DFT results

According to B3LYP, α-MoO4Zn has a theoretical lowest direct bandgap of 5.58 eV. When it is measured, the optical gap is 3.96 eV (roughly, as the cut-off of a 2 mm thickness, at an unstated temperature, by optical transmission, on a single crystal).
According to revPBE, cubic Hf3N4 has a theoretical lowest direct bandgap of 1.06 eV. Experimentally, Hf3N4 (I-43d) has a band gap of 1.8 eV (at an unstated temperature, by x-ray absorption and emission).
At the B3LYP level, chalcopyrite CuGaSe2 (I-42d, #122) (geometry optimized with r2SCAN) shows a theoretical lowest direct bandgap of 1.55 eV. As measured, CuGaSe2 (I-42d) has a band gap of 1.6 eV.
At the RPBE level, InKSe2 (C2/c, #15) shows a theoretical lowest direct bandgap of 1.49 eV. When InKSe2 (C2/c) is measured, the band gap is 2.71 eV (film, UV/visible spectroscopy).